Computed values

## Ti2InC (P63/mmc)
HSEsol results
E_f: -0.84 eV atom⁻¹

## beta-Ag2Te (P21/c)
B3LYP results
computed band gap: 0.43 eV
experiment: band gap 0.06 eV

## monoclinic TaNi3
vdW-DF-cx results
magnetic moment per atom: 0.00 μB/atom

## Ca3Cr2Si3O12 (Ia-3d)
r²SCAN+rVV10 results
spin moment of chromium: 2.43 μ_B

## tetragonal sodium thiophosphate
r²SCAN+D4 results
lattice parameter a: 6.883 angstrom
c-axis lattice parameter: 7.064 angstrom
experiment: a = 6.956, c = 7.088 Å (tetragonal, powder XRD)

## cubic perovskite barium zirconate
revPBE+D3 results
maximum phonon frequency at Γ with the non-analytical term correction: 682 cm-1

## rock-salt europium selenide (Fm-3m)
r²SCAN0 results
spin moment of europium: 6.95 μ_B
experiment: ordered moment 6.96 μB (NaCl type, for Eu, extrapolated to 0 K)

## sanbornite (barium disilicate)
r²SCAN results
mean atomic volume: 15.1 A^3/atom
experiment: volume 15.05 Å³/atom (diffraction)

## hexagonal cerium(III) oxide
DFT-LDA results
E_f: -3.54 eV atom⁻¹
experiment: formation enthalpy -435 kcal/mol, or -3.77 eV/atom (298 K, combustion calorimetry)

## mullite-type Bi2Ga4O9
MS2 results
K_0: 96 GPa
experiment: bulk modulus 102 GPa (synchrotron powder XRD in diamond anvil cell)

## cesium thiocyanate (Pnma)
DFT-LDA results
modulus of elasticity in shear (isotropic): 5.81 GPa
polycrystalline Young's modulus E: 15.8 GPa
aggregate Poisson's ratio: 0.364
elastic stiffness constant C11: 23.0 GPa
elastic stiffness constant C12: 10.8 GPa
elastic stiffness constant C13: 21.9 GPa

## tetragonal WSi2 (I4/mmm)
HSE results
elastic stiffness constant C33: 599 GPa
elastic stiffness constant C44: 228 GPa
elastic stiffness constant C66: 223 GPa
experiment: C33 552.3 GPa, C44 211.6 GPa, C66 217.5 GPa

## marcasite-type ruthenium diarsenide
HSEsol results
mean atomic volume: 16.2 A^3/atom
experiment: volume 16.61 Å³/atom (diffraction)

## CdCl2-type cobalt chloride (R-3m), geometry from r2SCAN+U with rVV10 dispersion
r²SCAN+U+rVV10 with independent particles and HSE06's gap, at long wavelengths results
refractive index: 1.88
birefringence: 0.0650
experiment: refractive index 1.51 (at 630 nm)

## perovskite potassium zinc fluoride
r²SCAN+rVV10 results
K_0: 88 GPa
experiment: bulk modulus 80 GPa (adiabatic)

## europium orthovanadate (I41/amd)
BLYP results
magnetic moment per atom: 1.00 μB/atom